We ran r²SCAN+D4 on Mn2Al3Si3O11(OH)3 [P21/m] and found that its local spin moment on Mn is 4.23 Bohr magnetons.
We ran AM05 on MnPt [P4/mmm] and found that its local spin moment on Mn is 3.50 Bohr magnetons. Measurements on it find an ordered moment of 4.3 μB (for Mn, neutron diffraction).
When Heusler MnRu2Si is calculated with r2SCAN meta-GGA, the local spin moment on Mn is 3.29 Bohr magnetons.
We ran vdW-DF2 on Mn7SiO12 [I41/acd] and found that its local spin moment on Mn is 3.93 Bohr magnetons.
When hauerite (MnS2) [Pa-3] is calculated with HSE06+D3 (remark: D3 may have made this false), the local spin moment on Mn is 4.36 Bohr magnetons. Measurements on MnS2 (Pa-3) find an ordered moment of 5 μB (for Mn, 4.2 K).
We ran PBE0 on MnAl2O4 spinel [Fd-3m] and found that its local spin moment on Mn is 4.01 Bohr magnetons. As measured, it has an ordered moment of 3.58 μB (spinel, for Mn, 4.2 K, tetrahedral site, inversion 0.042, not corrected for inversion, neutron diffraction).
When pyrite-type MnTe2 is calculated with r²SCAN+rVV10, the local spin moment on Mn is 4.36 Bohr magnetons. When it is measured, the ordered moment is 5 μB (cubic, for Mn, 4.2 K).
When hexagonal GeMn3 is calculated with r2SCAN meta-GGA, the local spin moment on Mn is 3.67 Bohr magnetons. Experimentally, it has an ordered moment of 2.5 μB (for Mn, roughly, at 100 K, by neutron diffraction, on a powder).
When Mn5O12Si3 garnet is calculated with r²SCAN+D3 (remark: D3 may have made this false), the local spin moment on Mn is 4.35 Bohr magnetons.
When Heusler GaMn2V [Fm-3m] is calculated with rev-vdW-DF2, the local spin moment on Mn is 1.33 Bohr magnetons and the local spin moment on V is 0.68 Bohr magnetons. Experimentally, it has an ordered moment of 1.28 μB (for Mn, with roughly 8% anti-site disorder, at 6 K, by neutron diffraction) and an ordered moment of 0.71 μB (for V, 295 K, neutron diffraction at room temperature).
When Nowotny chimney-ladder Mn15Si26 is calculated with revPBE+D3, the local spin moment on Mn is 0.00 Bohr magnetons.
We ran r²SCANh on LiMnO4P [Pnma] and found that its local spin moment on Mn is 4.24 Bohr magnetons. In the lab, it shows an ordered moment of 5.2 μB (olivine, for Mn, neutron diffraction).
When wolframite-type MnMoO4 [P2/c] is calculated with r²SCAN+U, the local spin moment on Mn is 4.11 Bohr magnetons.
When YMnO3 [P63cm] is calculated with rev-vdW-DF2, the local spin moment on Mn is 3.04 Bohr magnetons. When it is measured, the ordered moment is 3.3 μB (hexagonal, for Mn, 10 K, neutron powder diffraction).
We ran optB86b-vdW on tetragonal Mn2Sb [P4/nmm] and found that its local spin moment on Mn is 3.21 Bohr magnetons. Experimentally, Mn2Sb (P4/nmm) has an ordered moment of 3.87 μB (Cu2Sb type, for Mn, Mn II site).
When C1b MnPtSn is calculated with PBE+D3, the local spin moment on Mn is 3.66 Bohr magnetons. Measurements on it find an ordered moment of 3.52 μB (cubic half-Heusler, for Mn, 2 K, powder neutron diffraction).
When MnPS3 [C2/m] is calculated with RPBE (remark: it relaxed far from the starting structure), the local spin moment on Mn is 4.28 Bohr magnetons. As measured, it has an ordered moment of 4.43 μB (monoclinic layered, antiferromagnetic, for Mn, neutron powder diffraction).
When calcite-type CMnO3 is calculated with HSE06 hybrid DFT, the local spin moment on Mn is 4.33 Bohr magnetons. Experiment gives it an ordered moment of 5 μB (calcite, for Mn).
When alpha-MnO4S is calculated with vdW-DF3-opt2, the local spin moment on Mn is 4.10 Bohr magnetons. In the lab, it shows an ordered moment of 4.8 μB (orthorhombic, for Mn, 4.2 K).
When CsMnBr3 [P63/mmc] is calculated with r²SCANh, the local spin moment on Mn is 4.53 Bohr magnetons. In the lab, it shows an ordered moment of 3.5 μB (CsNiCl3 type, for Mn, 4.5 K).
When B20 MnSi is calculated with DFT (PBEsol), the local spin moment on Mn is 0.91 Bohr magnetons. Measurements on it find an ordered moment of 0.4 μB (cubic B20, for Mn, 0 K).
When cubic perovskite F3KMn [Pm-3m] is calculated with revPBE, the local spin moment on Mn is 4.20 Bohr magnetons. Measurements on F3KMn (Pm-3m) find an ordered moment of 5.1 μB (perovskite, for Mn, neutron diffraction).
When C14 Mn2Sc is calculated with DFT (PBEsol), the local spin moment on Mn is 0.55 Bohr magnetons.
We ran BEEF-vdW on iseite (Mn2Mo3O8) and found that its local spin moment on Mn is 4.06 Bohr magnetons and its local spin moment on Mo is 0.00 Bohr magnetons. When Mn2Mo3O8 (P63mc) is measured, the ordered moment is 4.3 μB (for Mn, 4.2 K, neutron powder diffraction).
We ran PBE0 on hexagonal Mn5Si3 and found that its local spin moment on Mn is 3.64 Bohr magnetons. Measurements on it find an ordered moment of 2.3 μB (for Mn, the largest of the sites' moments).
We ran BLYP on GeMnO3 [Pbca] and found that its local spin moment on Mn is 4.08 Bohr magnetons. In the lab, GeMnO3 (Pbca) shows an ordered moment of 4.37 μB (orthorhombic, for Mn, 1.1 K, Mn I site).
When columbite MnNb2O6 is calculated with BLYP, the local spin moment on Mn is 4.03 Bohr magnetons.
We ran r2SCAN meta-GGA on full-Heusler Fe2MnSi and found that its local spin moment on Mn is 2.75 Bohr magnetons. Experimentally, Fe2MnSi (Fm-3m) has an ordered moment of 2.3 μB (L2_1 full Heusler, for Mn, neutron diffraction).
When MnGeP2 [I-42d] is calculated with r²SCAN+D4, the local spin moment on Mn is 3.88 Bohr magnetons.
When CdI2-type I2Mn is calculated with PBE+D3 (remark: D3 may have made this false), the local spin moment on Mn is 4.37 Bohr magnetons. Measurements on I2Mn (P-3m1) find an ordered moment of 4.6 μB (CdI2 type, for Mn, helimagnetic phase).
When spinel MnCr2S4 [Fd-3m] is calculated with revTPSS, the local spin moment on Mn is 3.94 Bohr magnetons and the local spin moment on Cr is 2.55 Bohr magnetons. In experiments on it, the ordered moment is 4.7 μB (for Mn, at 4.2 K, by neutron diffraction) and the ordered moment is 3 μB (powder, for Cr, 4.2 K, neutron diffraction).
We ran AM05 on BiMn2O5 [Pbam] and found that its local spin moment on Mn is 2.91 Bohr magnetons.